{"formula": "trigonal ordered W₀.₇₅Mo₀.₂₅S₀.₂₅Se₁.₇₅", "sg": "No. 156", "xc": "GFN1-xTB (tight binding)", "theoretical minimum vertical band gap [eV]": 1.548}
{"formula": "monoclinic ZrGeSiO₆", "sg": "No. 3", "case": "at 10 GPa", "xc": "WC", "theoretical minimum vertical band gap [eV]": 4.913}
{"formula": "hexagonal ordered Si₀.₅Ge₀.₅", "sg": "No. 187", "case": "-1.6% biaxial strain in the (0001) plane", "xc": "GW (G0W0 from PBE)", "theoretical minimum vertical band gap [eV]": 1.411}
{"formula": "trigonal ZnCaO₂", "sg": "No. 156", "case": "-4.5% biaxial strain in the (11-20) plane, other dimensions held", "xc": "HSE", "theoretical minimum vertical band gap [eV]": 3.494}
{"formula": "Ge2As2STe4", "sg": "Cm", "xc": "r²SCAN", "theoretical minimum vertical band gap [eV]": 0.355}
{"formula": "Ba2SnTiO6", "sg": "P4/mmm", "xc": "GW (G0W0 from PBE)", "theoretical minimum vertical band gap [eV]": 3.087}
{"formula": "B1 BaTe", "case": "-2.4% uniaxial strain along [001]", "xc": "r²SCAN", "theoretical minimum vertical band gap [eV]": 2.252}
{"formula": "monoclinic MnSbO₃", "sg": "No. 15", "case": "spins alternating (100) planes", "xc": "HSE", "theoretical minimum vertical band gap [eV]": 2.459, "max. atomic spin moment m_s [μ_B]": 3.741}
{"formula": "beta-SnS", "sg": "No. 63", "xc": "r2SCAN+rVV10", "theoretical minimum vertical band gap [eV]": 0.911, "expt.": "SnS (orthorhombic layered, Pnma): smallest direct gap = 1.33 eV (single crystal, 300 K, spectroscopic ellipsometry)"}
{"formula": "CaPbSn2O6", "sg": "P4/mmm", "xc": "r²SCAN", "theoretical minimum vertical band gap [eV]": 3.384}
{"formula": "BiSbSe4", "sg": "Cmcm", "xc": "r²SCAN", "theoretical minimum vertical band gap [eV]": 0.523}
{"formula": "ilmenite-type MgSnO3", "sg": "R-3", "case": "-1% biaxial strain in the (0001) plane", "xc": "revPBE", "theoretical minimum vertical band gap [eV]": 3.190}